First-principles data

YTlP2Se6 in P21
functional: Boltzmann equation in r2SCAN
Wigner coherence term as a fraction of the total lattice thermal conductivity at room temperature (r2SCAN, Boltzmann transport): 20.95 %
κ_L anisotropy (max/min) at room temperature from the r²SCAN phonon BTE: 2.05
smallest principal value of the lattice thermal conductivity tensor at room temperature calculated with the r²SCAN functional: 0.307 W m-1 K-1
average relative linewidth ⟨Γ/ω⟩ at room temperature from the r2SCAN phonon Boltzmann equation: 2.85 %
direction-averaged lattice contribution to the thermal conductivity at room temperature from Boltzmann transport theory at the r2SCAN level: 0.51 W m-1 K-1

Pt2S3 in R-3m
functional: r2SCAN+rVV10
incompressibility: 59 GPa

MgKAs in P4/nmm
functional: HSE06
enthalpy of formation: -0.8 eV atom⁻¹

ZrY2O5 in Pnma, temperature: 300, mass of: Zr, mass: 178.5
functional: Boltzmann equation in the hybrid HSE06, with Zr's mass set to 178.5
direction-averaged lattice thermal conductivity κ_lat at room temperature from the HSE06 phonon BTE with one element's atomic mass altered: 6.70 W m-1 K-1
phonon thermal conductivity κ_ph in the best heat-conducting direction at room temperature from HSE06 Boltzmann transport, with the mass of one atomic species altered: 7.59 W m-1 K-1
lattice thermal conductivity along the least conductive direction at room temperature (BTE, HSE06, atomic mass of one element changed): 5.76 W m-1 K-1
lattice thermal conductivity anisotropy ratio κ_max/κ_min at room temperature (BTE, HSE06, one element's mass changed): 1.32
directionally averaged lattice thermal conductivity of the isotopically pure crystal at room temperature from the Boltzmann transport equation using HSE06, with an altered atomic mass for one element: 6.77 W m-1 K-1
mean relative phonon linewidth at room temperature (BTE, HSE06, one element's mass changed): 2.05 %

Sc4BSe3 in Cmmm
functional: isotropic Eliashberg theory in r2SCAN
isotropic Migdal–Eliashberg critical temperature: 0.0 K

BeCdS2 in I-42d
functional: HSE06 with spin-orbit coupling
minimum direct gap minus fundamental gap from HSE06 with spin-orbit coupling: 0.00 eV
decrease in the HSE06 bandgap on including SOC: 0.01 eV

ZrHfO4 in P21/c
functional: r2SCAN
total magnetic moment per atom: 0.0 μ_B/atom

Ca2FeMoO6 in P21/c, (010) surface
functional: r2SCAN
surface energy γ: 1.0 J/m2

ZnNaAs in P4/nmm
functional: HSE06
V/N: 21 A^3/atom

V3Ca2O8 in C2/m
functional: r2SCAN+U
remark: without LO-TO splitting
highest phonon wavenumber at q = 0 (without LO–TO splitting): 718 1/cm

tetragonal TiZn2O4
functional: r2SCANh
V/N: 11 A^3/atom
expt.: volume 10.81 Å³/atom (diffraction)

TmPt7Sb2 in I4/mmm
functional: isotropic Eliashberg theory in r2SCAN
r2SCAN-based critical temperature within the isotropic Migdal–Eliashberg formalism: 0.0 K